{"compound": "orthorhombic HgGaO2", "space_group": "Cmmm, #65", "method": "SevenNet-l3i5 (machine-learned potential)", "wavenumber of the lowest-lying optical phonon at the Brillouin zone centre (negative if imaginary) [cm-1]": -27.62}
{"compound": "rhombohedral ordered Mg0.5Hg0.5Se", "space_group": "R3m, #160", "system": "4.5 GPa", "method": "PBE+D3(BJ)", "remark": "doubtful: the cell isn't fully relaxed", "conduction-band effective mass [m0]": 0.05}
{"compound": "rhombohedral HfSiC2", "space_group": "R3m, #160", "method": "DFT-PBE", "E_form [eV/atom]": -0.02}
{"compound": "tetragonal germanium dioxide (GeO2)", "space_group": "I41/amd, #141", "method": "rigid-ion Morse (force field)", "remark": "without LO-TO splitting", "top zone-centre optical mode [cm-1]": 851, "observed": "GeO2 (rutile, P42/mnm): highest zone-centre phonon 870 cm⁻¹ (single crystal, B2g, Raman)"}
{"compound": "hexagonal Bi4MnO8", "space_group": "P63mc, #186", "method": "DFT-r2SCAN", "max. atomic spin moment m_s [Bohr magnetons]": 4.270}
{"compound": "trigonal Nb2Si3C5", "space_group": "P3m1, #156", "method": "DFT-PBE", "density of states within about 0.2 eV of the Fermi energy [states/eV per atom]": 0.379}
{"compound": "α-beryllium oxide", "system": "strained +3.38% in shear between [0001] and [11-20]", "method": "DFT-PBEsol", "calculated direct band gap [eV]": 7.373, "observed": "unstrained BeO (wurtzite, P63mc): band gap 10.6 eV"}
{"compound": "antifluorite rubidium selenide", "system": "under biaxial strain of +1.6% in the (110) plane", "method": "DFT-PBE", "calculated direct band gap [eV]": 1.990}
{"compound": "Cu2CdSnO4", "space_group": "C2/m", "system": "+1.5% biaxial strain in the (001) plane", "method": "revTPSS", "remark": "doubtful: the gap is so narrow that the bands may be crossed or inverted", "calculated bandgap [eV]": 0.05}
{"compound": "cubic rubidium hexaiodoplatinate", "system": "under biaxial strain of -3% in the (001) plane", "method": "DFT-r2SCAN", "remark": "without LO-TO splitting", "top zone-centre optical mode [cm-1]": 181}
{"compound": "2H-tin disulfide", "space_group": "P-3m1, #164", "system": "+1.6% biaxial strain parallel to (0001), zero out-of-plane strain", "method": "PBE+D3(BJ)", "static relative permittivity": 15.9, "observed": "unstrained SnS2 (P-3m1): static permittivity 17.8 (in the basal plane)"}
{"compound": "orthorhombic ordered Ca0.5Sr0.5HfO3", "space_group": "Pmm2, #25", "system": "cell parameters taken from CaSrTi2O6", "method": "DFT-PBE", "conduction-band effective mass [m0]": 0.58}
{"compound": "trigonal InBNP", "space_group": "P3m1, #156", "method": "SevenNet-l3i5 (machine-learned potential)", "remark": "doubtful: it includes the strain energy of another functional's geometry", "E_form [eV/atom]": 0.15}
{"compound": "CuPt-ordered Ga2PAs", "space_group": "R3m", "method": "PW91", "V/N [Å^3/atom]": 22.5}
{"compound": "orthorhombic bismuth selenoiodide (BiSeI)", "space_group": "Pnma, #62", "system": "-0.8% [010] uniaxial strain", "method": "PBE+D3(BJ)", "distance from Bi to its farthest first-shell neighbor [Å]": 2.858, "average lateral strain [%]": 0.279}
{"compound": "rhombohedral ordered Ge0.75Si0.25O2", "space_group": "R-3, #148", "system": "-0.8% [1-100] uniaxial strain", "method": "DFT-PBEsol", "cell parameter a [Å]": 6.502, "lattice parameter c [Å]": 8.186, "volumetric mass density [g/cm³]": 6.184, "mean nearest-neighbor separation [Å]": 1.847, "shortest bond length from Ge to its first coordination sphere [Å]": 1.880, "distance from Ge to its farthest first-shell neighbor [Å]": 1.958}